Calculated properties

compound, space group, system, theory, remark, result, experimental value
CaSc2Si2O8, P-3c1, -2.4% biaxial strain in the (0001) plane, HSE06, -, calculated energy band gap 6.33 eV, -
Fe2Ni3, P-3m1, -, WC, -, electronic DOS in a window of about ±0.2 eV centered on the Fermi energy 1.166 states/eV per atom; near-EF spin polarization -62.59 %; largest atomic spin magnetic moment 2.519 μB, -
Pb2CuTeO6, I4/m, +2% biaxial strain in the (001) plane, r2SCAN+rVV10, -, magnetic moment 0.10 Bohr magnetons per atom, -
β-quartz germanium dioxide, -, -, r2SCAN, doubtful, directionally averaged hole effective mass (harmonic mean) 3.517 m₀, -
CsNiFeAs2, I-4m2, -, LAK, -, electronic DOS in a window of about ±0.2 eV centered on the Fermi energy 0.425 states/eV per atom, -
Ge3Si3N8, C2, -, PBEsol, doubtful, formation energy -0.59 eV atom⁻¹, -
In2GaAl3N6, Cm, -1.5% biaxial strain in the (001) plane, HSE06@PBE, -, calculated energy band gap 2.91 eV, -
BiTiO3, Pm-3m, -, PBEsol, -, electronic DOS in a window of about ±0.2 eV centered on the Fermi energy 0.451 states/eV per atom, -
cooperite (platinum(II) sulfide), -, -, PW91, -, volume 19.0 A^3/atom, volume = 18.36 Å³/atom (diffraction)
platinum dioxide (PtO2), -, "nanosheet, -1.6% biaxial strain in its plane", HSE06@PBE, -, calculated minimum vertical band gap 3.835 eV, -
YbMn2SbBi, P3m1, +0.8% uniaxial strain along [0001], PBEsol, doubtful, electronic DOS in a window of about ±0.2 eV centered on the Fermi energy 0.271 states/eV per atom, -
B2AlN3, P3m1, -, PBE, doubtful: it includes the strain energy of another functional's geometry, formation energy -1.15 eV atom⁻¹, -
B2 NiGa, Pm-3m, -, PBE, -, volume 12.4 A^3/atom, volume = 12.02 Å³/atom (diffraction)
β-germanium nitride, -, -, PBEsol, doubtful: it includes the strain energy of another functional's geometry, formation energy -0.24 eV atom⁻¹, Ge3N4 (phase not stated): formation enthalpy = -61.9 kJ/mol (298 K)
InSbSeTe2, -, "nanosheet, on the lattice of BiSbSeTe2", PBE, -, electron affinity 4.96 eV, -
Hg6SeTe5, P3m1, +1.2% shear strain between [1-100] and [0001], Stillinger-Weber (force field), -, E_strain 0.196 meV/atom; shear stress σs 0.155 GPa, -
Nb2AsP, Imm2, -, SevenNet-0 (machine-learned potential), -, minimum optical phonon frequency ω_min at the Γ point (imaginary modes negative) 73.05 cm-1, -
indium nitride (InN), F-43m, -2% uniaxial strain along [111], PBE, -, volume 15.8 A^3/atom, unstrained InN (P63mc): volume = 15.39 Å³/atom (diffraction)
Rb2ClI, R-3m, -, MACE-MPA-0 (machine-learned potential), -, minimum optical phonon frequency ω_min at the Γ point (imaginary modes negative) 58.11 cm-1, -
B2 cesium auride, -, at 2 GPa, PBE, -, average electron effective mass 0.23 m₀, -
Li2NiIn, F-43m, on the lattice of Li2PdIn, PBEsol, -, calculated energy band gap 0.00 eV, -
wurtzite AlAs, P63mc, -, GFN1-xTB (tight binding), -, volume 21.7 A^3/atom, AlAs (F-43m): volume = 22.67 Å³/atom (diffraction)
CoFeB, Ima2, -1.6% biaxial strain in the (001) plane, PBEsol, -, maximum first-shell B–neighbour separation r_max 2.130 angstrom; out-of-plane strain normal to (001) 1.412 %, -
InGa2P3, I-4m2, +2.25% biaxial strain in the (110) plane, PBEsol, -, a 3.941 angstrom; unit-cell parameter c 17.20 angstrom; mass density 4.321 g/cm3; average nearest-neighbor distance ⟨dNN⟩ 2.412 angstrom; min. In–1NN distance 2.534 angstrom; maximum first-shell In–neighbour separation r_max 2.534 angstrom, -
MnFeNi6, P4/mmm, +1% biaxial strain in the (001) plane, MEAM (force field), -, volume 11.4 A^3/atom, -
Ca2BiNbO6, P4/mmm, -, MS2, doubtful: it includes the strain energy of another functional's geometry, formation energy -2.18 eV atom⁻¹, -
SnHfO4, Cmmm, -, PBEsol, doubtful; without LO-TO splitting, highest-frequency Γ mode without LO–TO splitting 762 cm-1, -
KYS2, R-3m, +3% uniaxial strain along [1-100], PBE, -, static dielectric constant κ 13.0, -
SnGe4SeTe4, Cm, "-3% biaxial strain in the (100) plane, other dimensions held", r2SCAN+rVV10, doubtful: the gap is so narrow that the bands may be inverted, directionally averaged hole effective mass (harmonic mean) 0.065 m₀, -
Ta2CN, P-6m2, +1.2% uniaxial strain along [0001], PBE, -, volume 11.3 A^3/atom, -
InB2N3, P-6m2, on the lattice of GaB2N3, rev-vdW-DF2, -, electronic DOS in a window of about ±0.4 eV centered on the Fermi energy 0.326 states/eV per atom, -
LN-type zinc metastannate, -, -, PBEsol, -, calculated minimum vertical band gap 1.200 eV, band gap = 3.4 eV